In experiments on C5H10N2O7P2 (P-1), a = 8.422, b = 8.604, c = 8.182 Å (298 K, powder X-ray diffraction, on the paper's own axes). Within HSE06+D3, C$_5$H$_{10}$N$_2$O$_7$P$_2$ (P-1) (pressure: 6 GPa) is found to have a lattice constant a of 7.838 Å, a unit cell dimension b of 7.830 Å, a cell parameter along the c axis of 8.119 Å, a ρ$_{calc}$ of 2.262 g/cm3, an average nearest-neighbor distance of 1.151 Å and a minimum first-shell distance around C of 1.072 Å.
Within PET-MAD-S 1.6 (machine-learned potential), YScMg$_6$ (P4/mmm) is found to have a volume per atom of 24.4 Å^3/atom.
Within r2SCAN meta-GGA, SrRh$_2$SiGe (P4/nmm) is found to have a formation energy per atom of -0.83 eV atom⁻¹.
Al$_7$As$_4$Sb$_3$ (R3) was studied in DFT (PBEsol), where its electron effective mass equals 0.32 m_e.